1. monoclinic NaVO2 (C2/m), +1.6% (100) biaxial strain: DFT-PBEsol net magnetic moment μ 0.00 μB per atom
2. LaPd (Cmcm): DFT-PBEsol mass per unit volume 8.304 g/cm3, average nearest-neighbor distance 3.004 Å, lattice parameter along the a axis 3.923 Å, unit-cell parameter b 10.91 Å, c lattice constant 4.583 Å, mean distance d_avg of the 9 nearest atoms from the Pd site 3.052 Å [lab value: a = 3.947, b = 11.036, c = 4.663 Å (Guinier powder diffraction, on the paper's own axes)]
3. tetragonal Pd5TlAs (P4/mmm), -2% strain applied along the [100] axis: DFT-PBEsol average DOS within approximately ±0.2 eV of the Fermi level 0.151 states/eV per atom, strain energy per atom 2.144 meV/atom, uniaxial normal stress (compression negative) -2.042 GPa
4. monoclinic AgPSe2 (C2/m): MACE-MPA-0 (machine-learned potential) (remark: doubtful: it relaxed to a cell whose proportions differ from the given one's by over 8%) bulk modulus B 25 GPa
5. HAlO2, sheet: r2SCAN+D4 (remark: doubtful: the differences between the cells may be largely numerical noise or rounding) effective mass of electrons 0.68 m₀
6. tetragonal RuPd2NiGe2 (P-4m2), +0.5% (001) biaxial strain: DFT-PBEsol volume per atom 14.2 Å3/atom
7. rhombohedral B5AsSb4 (R3m): WC volume per atom 17.4 Å3/atom
8. tetragonal W4ZrN5 (I4/m), under an applied pressure of 3 GPa: PET-OMat-S (machine-learned potential) volume per atom 10.7 Å3/atom
9. cubic CsKMoF6 (F-43m): DFT-PBE net magnetic moment μ 0.22 μB per atom
10. monoclinic YNbO4 (P21), -2.4% (100) biaxial strain: GLLB-SC theoretical bandgap energy 4.65 eV [lab value: YNbO4 (C2/c): optical gap = 4.4 eV (at an unstated temperature, from Tauc plots of transmittance, on a single crystal)]
11. rhombohedral In2GaAlAs4 (R3m): DFT-PBEsol volume per atom 25.5 Å3/atom
12. monoclinic HfZrSiGe (Pm): MACE-MPA-0 (machine-learned potential) E_f -0.80 eV/atom